HSE06+D3(BJ) gives HfV2S2Se3Te (space group Cm) a formation energy of -1.00 eV/atom. HSE12s gives ZrAuGe2 (space group P4/nmm, tetragonal) (remark: without LO-TO splitting) a highest optical phonon frequency at Γ of 220 cm^-1. r²SCAN gives AgCu2Al (space group P4/mmm) a density of 7.975 g/cm3, a mean nearest-neighbour (NN) spacing of 2.643 angstrom, a lattice parameter along the a axis of 3.924 angstrom, a lattice constant c of 3.543 angstrom and an average of the 12 shortest interatomic distances from the Ag site of 2.687 angstrom. GFN1-xTB (tight binding) gives ordered InAs0.5P0.25Sb0.25 (space group I-4, tetragonal) ((001)-plane biaxial strain: +2%, cell clamped out of plane) (remark: without LO-TO splitting) a highest optical phonon frequency at Γ of 295 cm^-1. PBEsol gives LiSrP (space group P-6m2, hexagonal) a cell volume per atom of 21.8 Å³/atom. LDA gives Si3GeS4 (space group Cm) a cell volume per atom of 21.1 Å³/atom. PBEsol predicts that ordered Mg0.5Hg0.5Te (space group Pmn2_1, orthorhombic) has a frequency of the lowest Γ-point optical mode (negative values denote imaginary frequencies) of 21.85 cm^-1. vdW-DF3-opt1 predicts that Ta3Tl (space group P4/mmm) (at 1.5 GPa) (remark: without LO-TO splitting) has a highest optical phonon frequency at Γ of 183 cm^-1. HSEsol predicts that HfAuAl (space group Amm2, orthorhombic) (remark: doubtful: the cells may differ in a second way, such as a distortion that only some of them made, so their differences needn't come from the stated change) has a near-Fermi-level density of states (DOS, window half-width ≈ 0.4 eV) of 0.400 states/eV per atom. HSE06 predicts that AgCuIn (space group I4mm, tetragonal) (-1.5% isotropic strain within the (100) plane) has a near-Fermi-level density of states (DOS, window half-width ≈ 0.2 eV) of 0.209 states/eV per atom, an average band velocity magnitude at EF of 13.47 10⁵ m/s, a strain-induced change in total energy of 1.694 meV/atom and a mean in-plane normal stress in the tension-positive convention of -1.321 GPa. PET-MAD-S 1.6 (machine-learned potential) gives ordered GeS0.25Se0.75 (space group R-3m, rhombohedral) an incompressibility of 57 GPa. LDA predicts that PbGe7 (space group P-4m2, tetragonal) has a frequency of the lowest Γ-point optical mode (negative values denote imaginary frequencies) of 43.22 cm^-1. HSE06 predicts that MgGaAlO4 (space group Imma, orthorhombic) (using the MgInAlO4 cell parameters) has a calculated bandgap energy of 4.79 eV. When unstrained CuCNS (Pbca) is measured, the volume is 16.53 Å³/atom (diffraction). r²SCAN gives 2H β-CuCNS (+1% isotropic strain within the (10-10) plane) a cell volume per atom of 17.1 Å³/atom. HSE03 gives BaIrSiO6 (space group P312, trigonal) (+2% [11-20] uniaxial strain) a largest atomic spin magnetic moment of 1.347 μ_B, a strain-induced change in total energy of 2.928 meV/atom and a uniaxial stress (tension positive) of 3.466 GPa. MS-B86bl predicts that Sr2HgGe (space group I4/mmm, tetragonal) has a cell volume per atom of 30.6 Å³/atom. LDA gives NiIn2S4 (space group C2/m, monoclinic) (remark: doubtful: it includes the strain energy of another functional's geometry) a formation energy of -0.50 eV/atom. In the lab, TiSe (P63/mmc) shows a volume of 17.06 Å³/atom (diffraction). PET-OMat-S (machine-learned potential) gives TiSe (space group Pm-3m) a cell volume per atom of 16.5 Å³/atom. HSE06 predicts that NiSi2 (space group Fm-3m, cubic) (applied [110]–[001] shear of +6.75%) has a calculated bandgap energy of 0.00 eV. PBEsol gives LaOBr (space group P4/nmm, tetragonal) (under an applied pressure of 1.5 GPa) (remark: without LO-TO splitting) a highest optical phonon frequency at Γ of 447 cm^-1. r²SCAN gives Hf3TaO (space group Pm-3m, cubic) (+1.5% [110] uniaxial strain) a cell volume per atom of 17.6 Å³/atom. LDA gives ordered Ge0.25Si0.75 (space group P3m1, trigonal) a calculated lowest direct bandgap of 0.586 eV. r²SCAN predicts that BaMgAsF (space group P4/nmm) has a static dielectric constant ε0 of 13.5. r²SCAN gives Pt2Zn5Au (space group I4/mmm, tetragonal) a formation energy of -0.37 eV/atom.